| Compound | Space group | Case | Functional | Remark | Result | experiment |
|---|---|---|---|---|---|---|
| Fe4Co3Ni | Cmmm | +0.75% uniaxial strain along [010] | MEAM (force field) | - | volume 11.6 Å³/atom | - |
| Cr2AlC MAX phase | P63/mmc | - | LDA | - | density of states within about 0.2 eV of the Fermi level 0.844 states/eV per atom | - |
| ZrSi3C4 | R3m | - | GFN1-xTB (tight binding) | - | volume 13.3 Å³/atom | - |
| rutile TiO2 | P42/mnm | uniaxial strain ∥ [110]: +4.5% | GFN1-xTB (tight binding) | - | volume 9.6 Å³/atom | unstrained TiO2 (P42/mnm): volume = 10.41 Å³/atom (diffraction) |
| Zr2CN | P4/mmm | - | r2SCAN | - | volume 12.6 Å³/atom | - |
| Hg2SeTe | R3m | - | PET-OMat-S+D3(BJ) (machine-learned potential) | - | shear modulus (Hill average) 13.26 GPa; Young's modulus (Hill average) 36.12 GPa; elastic constant C11 66.75 GPa; elastic constant C12 34.45 GPa; elastic constant C13 29.61 GPa; elastic constant C33 70.80 GPa | - |
| VTiP2S6 | - | freestanding sheet, -1.6% equibiaxial in-plane strain | LDA | - | calculated band gap 0.00 eV | - |
| Ti2TaCN2 | P3m1 | - | PBE | - | volume 10.5 Å³/atom | - |
| cesium strontium iron arsenide (CsSrFe4As4) | C2/m | - | PBEsol | doubtful | spin polarisation near the Fermi level -26.41 %; largest spin moment on one atom 1.275 μB | - |
| magnesium lead sulfide (MgPb2S3) | Pmn21 | - | PBE | doubtful: it includes the strain energy of another functional's geometry | formation energy -0.79 eV/atom | - |
| vanadium niobium oxide (VNbO4) | Cmmm | - | PBE | - | net magnetic moment 0.30 μB/atom | - |
| Mg2SSe | P3m1 | - | PBE | - | density 2.662 g/cm³; mean distance to the nearest neighbour 2.498 Å; lattice constant a 4.149 Å; lattice constant c 6.679 Å; mean distance from the Mg site to its 4 nearest neighbours 2.530 Å | - |